First-principles data

Calculations on hexagonal zinc sulphide (ZnS) (space group P6<sub>3</sub>mc) (at 12 GPa, starting from the P63mc structure) with GGA-PBE yield a volume of 18 Å³/atom. Measurements on ZnS (4-layer polytype, P63mc) at ambient pressure find a volume of 19.81 Å³/atom (diffraction).
Calculations on trigonal Al<sub>2</sub>Mo (space group P-3m1) with GGA-PBEsol yield a lattice constant a of 4.375 Å, a lattice constant c of 2.689 Å, a density of 5.583 g/cm³ and a mean distance to the nearest neighbour of 2.597 Å.
With GGA-PBEsol, we obtain for trigonal MgZnO<sub>2</sub> (space group P3m1) (under uniaxial strain of -3% in the [11-20] direction) a volume of 12 Å³/atom.
With PW91, we obtain for hexagonal HfNbN<sub>2</sub> (space group P-6m2) a density of states within about 0.4 eV of the Fermi level of 0.368 states/eV per atom.
With GGA-PBE, we obtain for tetragonal Hf<sub>3</sub>Zr<sub>3</sub>TiN<sub>7</sub> (space group I4mm) a lattice constant a of 3.207 Å, a lattice constant c of 31.66 Å, a density of 9.744 g/cm³, a mean distance to the nearest neighbour of 2.227 Å, a shortest distance from Zr to its first shell of neighbours of 2.175 Å and a longest distance from Zr to its first shell of neighbours of 2.343 Å.
With PBEsol+D3(BJ)+SOC, we obtain for antifluorite sodium selenide a computed band gap of 1.9 eV.
With GGA-PBEsol, we obtain for tetragonal K<sub>3</sub>TaBi<sub>2</sub>O<sub>9</sub> (space group P4/mmm) (remark: doubtful) a density of states within about 0.4 eV of the Fermi level of 0.176 states/eV per atom.
With rVV10, we obtain for β′-molybdenum(VI) oxide (space group P2<sub>1</sub>/c) a computed smallest direct gap of 1.746 eV. When MoO3 (orthorhombic alpha-MoO3, Pnma) is measured, the smallest direct gap is 3.2 eV (nanostructure, diffuse reflectance spectroscopy).